Calculated properties

| crystal | space group | case | method | result | lab value |
|---|---|---|---|---|---|
| ordered InP$_{0.2}$As$_{0.4}$Sb$_{0.4}$ | C2/m | +6.75% [001]/[010] shear strain | HISS | near-Fermi-level density of states (DOS, window half-width ≈ 0.2 eV) 0.335 states/eV per atom; E(ε) − E(0) 8.474 meV atom⁻¹; shear stress component 1.552 GPa | - |
| Mg3NiO4 | Pm-3m | -1.5% uniaxial strain along [110] | r2SCAN+rVV10 | volume 9.0 Å^3/atom | - |
| AuAl | Pm-3m | - | r2SCAN | near-Fermi-level density of states (DOS, window half-width ≈ 0.2 eV) 0.321 states/eV per atom; average v$_{F}$ 11.20 10⁵ m/s | - |
| Zn2GeSiN4 | I-4 | - | PET-MAD-S 1.6 (machine-learned potential) | Hill shear modulus 111.1 GPa; polycrystalline Young's modulus (Hill) 279.3 GPa; c$_{11}$ 283.8 GPa; c$_{12}$ 140.2 GPa; c$_{13}$ 151.4 GPa; c$_{33}$ 271.8 GPa | - |
| Al3BP3Sb | P3m1 | - | PET-OMAD-S (machine-learned potential) | Hill shear modulus 23.39 GPa; polycrystalline Young's modulus (Hill) 63.89 GPa; c$_{11}$ 110.3 GPa; c$_{12}$ 59.68 GPa; c$_{13}$ 48.40 GPa; c$_{33}$ 194.2 GPa | - |
| D019 Fe$_{3}$Ga | - | -0.8% (10$\bar{1}$0) biaxial strain | r2SCAN | volume 12.1 Å^3/atom | unstrained Fe3Ga (Pm-3m): volume 12.45 Å³/atom (diffraction) |
| W-Cu compound W$_{7}$Cu | C2/m | - | HISS | volume 15.4 Å^3/atom | - |
| yttrium gallium fluoride (YGaF$_{6}$) | Fm$\bar{3}$m | +2% (001) biaxial strain | PBEsol | E(ε) − E(0) 9.945 meV atom⁻¹; ⟨σ$_{∥}$⟩ (tension positive) 4.549 GPa | - |
| beryllium zinc telluride (BeZnTe$_{2}$) | Pmc2$_{1}$ | - | PET-OMAD-S+D3(BJ) (machine-learned potential) | ΔE$_{f}$ -0.29 eV/atom | - |
| ordered Mg$_{0.25}$Zn$_{0.75}$O | Cmmm | -2.4% uniaxial deformation along [100] | PBEsol | volume 9.5 Å^3/atom | - |
| copper lead arsenide (CuPb$_{2}$As$_{3}$) | Cc | - | SG4 | near-Fermi-level density of states (DOS, window half-width ≈ 0.4 eV) 0.260 states/eV per atom | - |
| Al$_{2}$Se$_{2}$Te | I4$_{1}$md | - | PET-OMAD-S (machine-learned potential) | lowest zone-centre optic mode frequency (negative when imaginary) 47.47 cm⁻¹ | - |